Relaxed structures from a DFT study of interstitial N in Ga2O3 (C2/m)

They can include metastable forms and reference structures, such as a clean host or a free molecule. Learned potentials proposed many of the starting structures, and made any amorphous part.

A periodic cell (Ga32NO48, charge +1, atomic moments summing to 1.6 μB), relaxed in r2SCAN with forces of up to 0.33 eV/Å left:
81
Lattice="7.5168 1.5199 -5.6385 -6.1282 7.5993 -0.0024 4.7396 7.5993 5.6432" pbc="T T T"
O 3.421 6.133 -5.26
Ga 1.647 9.129 -5.033
Ga 5.34 6.083 -4.588
Ga 5.232 3.083 -4.525
O 7.127 3.056 -4.261
O 1.014 7.607 -4.237
Ga 8.243 4.488 -3.926
Ga 2.111 6.145 -3.924
O 4.898 1.527 -3.407
O 4.9 4.596 -3.398
O 5.076 7.603 -3.441
N 2.82 8.53 -2.49
O 2.775 9.78 -2.526
O 2.537 2.992 -2.195
O 2.543 5.956 -2.151
O 8.729 7.655 -2.169
O 2.566 12.25 -2.154
Ga 5.433 7.599 -1.651
Ga -0.647 9.11 -1.668
Ga 5.425 4.573 -1.643
Ga -0.671 6.041 -1.634
Ga 5.439 10.674 -1.647
Ga 5.432 13.72 -1.585
O 0.328 7.573 -1.384
O 0.321 10.655 -1.4
O 0.279 4.493 -1.342
O 6.425 6.088 -1.313
O 6.4 9.135 -1.321
O 6.429 12.193 -1.331
Ga 2.299 1.483 -1.075
Ga 2.182 4.465 -1.005
Ga 8.344 6.142 -1.024
Ga 8.298 9.152 -1.01
Ga 2.18 7.426 -0.942
Ga 2.167 10.803 -0.924
O -1.979 9.104 -0.351
O 4.102 4.521 -0.32
O -2 6.079 -0.336
O 4.101 7.562 -0.338
O 10.278 9.134 -0.307
O 4.098 10.673 -0.33
O 4.079 13.695 -0.305
O 2.039 9.136 0.245
O -4.063 7.6 0.267
O 2.058 2.971 0.387
O 2.031 5.992 0.393
O 8.152 7.633 0.368
O 8.138 10.641 0.375
O 2.042 12.207 0.42
Ga 3.933 6.032 1.033
Ga 3.927 9.14 0.981
Ga -2.155 7.605 1.054
Ga -2.155 10.635 1.07
Ga 3.946 12.169 1.104
Ga 3.854 15.173 1.124
O -0.271 4.507 1.412
O 5.81 6.097 1.439
O -0.228 7.59 1.364
O 5.799 9.127 1.421
O -0.237 10.638 1.362
O 5.84 12.203 1.41
Ga 0.69 6.04 1.709
Ga 6.812 7.617 1.662
Ga 0.751 9.112 1.661
Ga 6.789 10.662 1.681
Ga 0.686 12.179 1.7
O 3.442 7.607 2.092
O -2.437 9.125 2.203
O 3.571 10.602 2.234
O 3.624 4.567 2.261
O 3.53 13.656 2.26
O 1.221 15.181 3.403
O 1.2 9.126 3.454
O 1.149 12.171 3.465
Ga 3.851 7.597 3.811
Ga 4.026 10.573 4.024
O 4.989 8.989 4.381
O -1.145 13.804 4.387
Ga 0.81 10.66 4.624
Ga 0.886 13.687 4.58
O 2.67 10.652 5.31
